## C₃KMgSb [P3̄m1]
r2SCAN+rVV10 results
magnetic moment per atom: 0.00 μB/atom

## BiGaO3 [R3c]
r²SCAN results
magnetic moment per atom: 0.00 μB/atom

## BrI₂La₂N [Ibam]
r²SCAN results
crystallographic density Dx: 5.62 g/cm3
cohesive energy: 4.73 eV per atom

## strontium copper thorium oxide (Sr₅Cu₆ThO₁₂) [P4/mmm]
r2SCAN+rVV10 results
magnetic moment per atom: 0.00 μB/atom

## potassium palladium sulfide (K₂PdS₂) [Immm]
the Bethe-Salpeter equation (on r2SCAN's bands) results
BSE-calculated electron–hole binding energy of the lowest-lying spin-singlet exciton: 0.964 eV
E(first bright exciton) − E(S1): 666 meV
splitting between the lowest singlet and the first non-dark singlet: 591 meV
singlet–triplet energy gap ΔEST: 357.5 meV

## Br₂CsGaS [Pca2₁]
r²SCAN results
crystallographic density Dx: 3.72 g/cm3
formation energy ΔEcp relative to the most competing phases: 11 meV atom⁻¹
cohesive energy: 3.20 eV per atom

## LBO (lithium triborate)
r²SCAN results
magnetic moment per atom: 0.00 μB/atom

## zirconium monotelluride (ZrTe) [P6̄m2]
r2SCAN+D4, at 300 K with vibrations results
equilibrium volume at 300 K (r2SCAN + phonons): 24.27 A^3/atom
observed: volume 23.68 Å³/atom (diffraction)

## BrTb₃Te₄ [Pnma]
r²SCAN results
E_form: -1.65 eV per atom

## Sr2Ta2O7 [Cmc21]
r²SCAN results
E_form: -3.33 eV per atom

## lutetium niobium carbide (LuNbC₂) [R3̄m]
PBEsol, at 300 K with vibrations results
mean atomic volume at T = 300 K from the PBEsol functional with lattice vibrations: 12.31 A^3/atom

## yttrium zirconium antimonide (YZrSb) [I4/mmm]
r2SCAN+rVV10 results
remark: the magnetic order is undecided
site magnetic moment (max.): 0.07 Bohr magnetons
Js: 0.05 T
unsigned degree of spin polarisation at EF: 17 %
energy gain of the FM state over the most stable alternative spin configuration: 0.0 meV per magnetic atom